Calculated properties

Crystal  Space group  Case  Theory  Remark  Result  measured
MnTa2O6  P42/mnm  -  r2SCAN+U+rVV10  -  ρ_calc 8.06 g/cc; energy above the convex hull of competing phases 10 meV per atom  MnTa2O6 (tantalite, Pbcn): density 8.1 g/cm³
tetragonal Mn4Ni15Ga  #123  N_i center  r²SCAN  -  interstitial nitrogen binding energy -0.34 eV; change in cell volume induced by one extra nitrogen atom 7.0 Å3; total magnetic moment of the cell with one extra N atom relative to the pristine cell -1.15 μ_B  -
monoclinic Zn3Al2Te6  #5  -  HSE06  -  ΔEf -0.6 eV atom⁻¹  -
triclinic Ag8Hf4SbO4(PO4)7  #1  -  r2SCANh  -  theoretical E_gap with SO coupling 2.92 eV; ρ_calc 5.34 g/cc; energy above the convex hull of competing phases 64 meV per atom  -
triclinic Zr6RuO(010) surface  #2  -  r²SCAN  -  specific surface energy 1.7 J m-2  -
tetragonal Hf2Si(112) surface  #140  -  LDA  -  work function 3.8 eV  -
monoclinic Li5SbO5  #12  -  r2SCAN+rVV10  -  electron polaron level depth (E_CBM − ε_pol) 1.39 eV; self-trapping energy of the electron polaron 0.08 eV; electron self-trapping energy at a metal or metalloid site 0.08 eV  -
orthorhombic CsErZnSe3  #63  -  HSE06  4f levels left out  theoretical band gap Eg 3.1 eV  optical gap 2.56 eV (for the face normal to the 10.9 Å axis, at an unstated temperature, by optical absorption, on a single crystal)
rhombohedral Sr2Ir3O8  #166  -  r²SCAN  -  ΔEf -1.6 eV atom⁻¹  -
orthorhombic NaLi2In6  #71  -  r²SCAN  -  ΔEf -0.2 eV atom⁻¹  -
L12-ordered CrPt3(111) surface  -  -  r²SCAN  -  work function 5.2 eV  -
Dy13Tl2  C2/m  -  r²SCAN  4f moments left out; the magnetic order is undecided  largest site-resolved magnetic moment 0.12 μ_B; saturation magnetic polarisation Js 0.00 T; abs((N_↑ − N_↓)/(N_↑ + N_↓)) at EF 11 %; energy advantage of parallel spin alignment over the best alternative arrangement 1 meV per magnetic atom  -